Calculations on trigonal MgGeN₂ (P3m1, No. 156) with PET-MAD-S 1.6 (machine-learned potential) yield an incompressibility of 137 GPa.
Calculations on cubic ordered K₁.₇₅Na₀.₂₅S (P4̄3m, No. 215) with PET-OMAD-S (machine-learned potential) yield an incompressibility of 21 GPa.
With DFT (PBEsol), we obtain for Ti3NbC4 (Pm-3m) an incompressibility of 282 GPa.
Calculations on rock-salt TiC (Fm-3m) (at 6 GPa) with PET-OMAD-S (machine-learned potential) yield an incompressibility of 290 GPa. Experimentally, TiC (NaCl structure, Fm-3m) at ambient pressure has a bulk modulus of 242 GPa (from elastic constants).
Calculations on Heusler HfNi₂Ga with DFT (PBEsol) yield an incompressibility of 180 GPa.
With DFT (PBE), we obtain for rock salt ScSe (Fm3̄m, No. 225) an incompressibility of 82 GPa.
With DFT (PBEsol), we obtain for cubic Ga₄SbN₃ (P4̄3m, No. 215) an incompressibility of 118 GPa.
Calculations on cubic ordered Ba₀.₂₅Sr₀.₇₅S (Pm3̄m, No. 221) with r2SCAN meta-GGA yield an incompressibility of 50 GPa.
With DFT (PBEsol), we obtain for HfTiN (Pmn21) an incompressibility of 204 GPa.
Calculations on hcp Lu with DFT (PBEsol) yield an incompressibility of 50 GPa. Measurements on Lu (P63/mmc) find a bulk modulus of 47.6 GPa (hcp, 300 K).
Calculations on tetragonal NbRuRhAl (P4mm, No. 99) with DFT (PBEsol) yield an incompressibility of 229 GPa.
With r2SCAN meta-GGA, we obtain for trigonal TaNbGe (P3m1, No. 156) an incompressibility of 163 GPa.
With PET-OMAD-S (machine-learned potential), we obtain for KMgP (P4/nmm) an incompressibility of 30 GPa.
Calculations on tetragonal VZrTiN₃ (I4mm, No. 107) with DFT (PBEsol) yield an incompressibility of 279 GPa.
With PET-OMAD-S (machine-learned potential), we obtain for ScGa2AlN4 (Cmmm) an incompressibility of 218 GPa.
Calculations on tetragonal NaCdSi (P4/nmm, No. 129) with r2SCAN meta-GGA yield an incompressibility of 36 GPa.
With DFT (PBEsol), we obtain for cubic Pt₆ZnSn (Fm3̄m, No. 225) an incompressibility of 238 GPa.
Calculations on Mo2TaC2N (P-3m1) with r2SCAN meta-GGA yield an incompressibility of 335 GPa.
With PET-OMAD-S (machine-learned potential), we obtain for cubic YLu₃Ni₄Sb₄ (P4̄3m, No. 215) an incompressibility of 105 GPa.
With DFT (PBEsol), we obtain for cubic ordered Zn₀.₂₅Hg₀.₇₅Se (P4̄3m, No. 215) an incompressibility of 54 GPa.
Calculations on cubic ordered Cd₀.₂₅Hg₀.₇₅S (P4̄3m, No. 215) with PET-OMAD-S (machine-learned potential) yield an incompressibility of 59 GPa.
Calculations on trigonal ScYGaN₃ (P3m1, No. 156) (same cell size and shape as ScInGaN₃) with PET-MAD-S 1.6 (machine-learned potential) yield an incompressibility of 243 GPa.
Calculations on tetragonal ordered NaMg₀.₅Zn₀.₅As (P4̄m2, No. 115) with DFT (PBEsol) yield an incompressibility of 39 GPa.
Calculations on half-Heusler MgNiSb with PET-OMAD-S (machine-learned potential) yield an incompressibility of 88 GPa.
Calculations on hexagonal BeTaSi (P6₃/mmc, No. 194) with DFT-LDA yield an incompressibility of 200 GPa.
Calculations on TaNbC (P3m1) (1 + 1 superlattice) with r2SCAN meta-GGA yield an incompressibility of 253 GPa.
With DFT (PBEsol), we obtain for β-Sn (I41/amd) (at 3 GPa) an incompressibility of 70 GPa. Experimentally, Sn (I41/amd) at ambient pressure has a bulk modulus of 53 GPa.
Calculations on B20 PtAl (P2₁3, No. 198) with DFT (PBEsol) yield an incompressibility of 204 GPa.
With DFT (PBEsol), we obtain for α-NaFeO2-type KBiS₂ an incompressibility of 42 GPa.
Calculations on B1 PbS with DFT (PBEsol) yield an incompressibility of 60 GPa. In experiments on it, the bulk modulus is 58.6 GPa (295 K, Voigt-Reuss-Hill average of measured elastic constants).
Calculations on cubic TiMo (Pm3̄m, No. 221) with DFT-LDA yield an incompressibility of 196 GPa.
Calculations on rock salt NaF (Fm3̄m, No. 225) with DFT (PBE) yield an incompressibility of 45 GPa. When NaF (Fm-3m) is measured, the bulk modulus is 48.2 GPa (300 K, adiabatic).